Computed values

## rhombohedral dibarium nitride in #166, biaxially strained by +2.4% in the (0001) plane
MACE-MPA-0 (machine-learned potential) results
atomic volume: 37.2 Å³ per atom
experiment: unstrained Ba2N (R-3m): volume = 35.03 Å³/atom (293 K, diffraction)

## tetragonal scandium gallium aluminum nitride (ScGaAl2N4) in #111, biaxially strained by +3.6% in the (001) plane
PW91 results
atomic volume: 12.2 Å³ per atom

## TaB in Cmcm
BLYP results
atomic volume: 11.7 Å³ per atom
experiment: volume = 11.21 Å³/atom (diffraction)

## chalcopyrite copper aluminum diselenide in #122
PBEsol results
atomic volume: 21.3 Å³ per atom
experiment: volume = 21.54 Å³/atom (diffraction)